First-principles data

r²SCAN run on trigonal Ir2Mn in P-3m1, No. 164 finished: formation energy = -0.26 eV per atom
r²SCAN run on rhombohedral FNbO in R-3, No. 148 finished: cell volume per atom = 12.9 Å³/atom
r2SCAN+rVV10 run on Hf2VN4 in C2/m finished: density = 8.81 g/cc, E_compound − E_competing phases = 58 meV atom⁻¹, cohesive energy = 7.01 eV per atom
HSE run on tetragonal BaC2 in I4/mmm finished: calculated energy gap = 2.82 eV
r²SCAN run on orthorhombic BCr4 in Cmcm, No. 63 finished: density = 6.48 g/cc, E_compound − E_competing phases = 159 meV atom⁻¹, cohesive energy = 4.04 eV per atom, electronic density of states at the Fermi level N(EF) = 0.27 per eV per atom [measured: BCr4 (Fddd): density 6.28 g/cm³ (theoretical density)]
r²SCAN run on monoclinic BaGe2HgO6 in P21/c, No. 14 finished: density = 5.73 g/cc, E_compound − E_competing phases = 87 meV atom⁻¹, cohesive energy = 4.54 eV per atom
r2SCAN+rVV10 run on Zn3HfS5 in Pmma finished: cell volume per atom = 20.1 Å³/atom
r²SCAN run on (110) cubic Cu3O4 surface in Fm-3m, No. 225 finished: surface energy = 0.54 J/m^2
r²SCAN run on (10-11) trigonal GaMn4Zn surface in P3m1, No. 156 finished: surface energy = 1.58 J/m^2
r²SCAN run on cubic Hf3N3O3Tm in I213, No. 199 finished: incompressibility = 212 GPa
r2SCAN+rVV10 run on orthorhombic Fr2KSb in Pmn21, No. 31 finished: calculated energy gap = 0.89 eV
GGA-PBEsol run on rhombohedral C13MnTi15 in R3m, No. 160 finished: cell volume per atom = 10.8 Å³/atom
r2SCAN+rVV10 run on orthorhombic AsLaS in Pnma, No. 62 finished: cell volume per atom = 23.7 Å³/atom
r²SCAN run on tetragonal CuMg4O5 in I4/mmm, No. 139 finished: calculated energy gap = 0.00 eV
r²SCAN run on (001) scheelite scandium(III) phosphate surface finished: surface energy = 0.70 J/m^2
G0W0@r2SCAN (with r2SCAN's spin-orbit coupling added) run on orthorhombic AlAs3In2 in Cmc21, No. 36 finished: calculated lowest direct G₀W₀ quasiparticle gap including SOC = 1.29 eV, calculated offset of the smallest direct gap above the band gap in G0W0 with SOC = 0.00 eV
HSE run on Cu2MoO5 in C2/m finished: calculated direct band gap = 3.16 eV
r2SCAN+rVV10 run on tetragonal N2O7Pt in P42/m, No. 84, no spin finished: formation energy = -0.24 eV per atom
r²SCAN run on (0001) trigonal NiPd4 surface in P-3m1, No. 164 finished: surface energy = 1.43 J/m^2
r²SCAN run on monoclinic N5ScTi3 in Cm, No. 8 finished: density = 4.18 g/cc, cohesive energy = 6.40 eV per atom
HSE run on tetragonal BeCuO2 in P42/mmc, No. 131 finished: average altermagnetic splitting ⟨ΔE⟩ from HSE06 = 0.255 eV
r²SCAN run on tetragonal Pd2Zr in I4/mmm, No. 139 finished: density = 9.80 g/cc, cohesive energy = 5.42 eV per atom, electronic density of states at the Fermi level N(EF) = 0.575 per eV per atom
r²SCAN run on (11-20) rhombohedral O3ScV surface in R-3, No. 148 finished: surface energy = 1.52 J/m^2
r²SCAN run on monoclinic AgFe2NaS4 in Pc, No. 7 finished: incompressibility = 52 GPa
r²SCAN run on monoclinic Se3Ta2 in P21/m, No. 11 finished: rigidity modulus = 46 GPa, Young modulus = 114 GPa
r2SCAN+rVV10 run on rhombohedral AlAsCaCdS2 in R3m, No. 160 finished: formation energy = -1.27 eV per atom
r²SCAN run on triclinic C5V6 in P-1, No. 2, no spin finished: density = 5.74 g/cc, cohesive energy = 6.63 eV per atom, electronic density of states at the Fermi level N(EF) = 0.507 per eV per atom
r2SCAN+rVV10 run on hexagonal AuNaTe in P63/mmc, No. 194 finished: formation energy = -0.57 eV per atom
r²SCAN run on monoclinic Ag3O12V4 in C2, No. 5 finished: formation energy = -1.90 eV per atom
r2SCAN+U run on monoclinic NiO6SiY2 in C2/c, No. 15 (remark: the magnetic order is undecided) finished: magnetic moment = 0.20 μ_B/atom
HSE run on tetragonal NaO3Re in P4/mbm, No. 127 finished: formation energy = -1.63 eV per atom
G0W0 with the Bethe-Salpeter equation (from r2SCAN) run on orthorhombic strontium tetraborate in P21212, No. 18 (remark: estimated for the indirect exciton, with the direct one at 10.07 eV) finished: calculated optical bandgap at the G0W0/BSE level = 9.59 eV [measured: SrB4O7 (orthorhombic Pmn21): optical gap 10.33 eV (optical absorption edge)]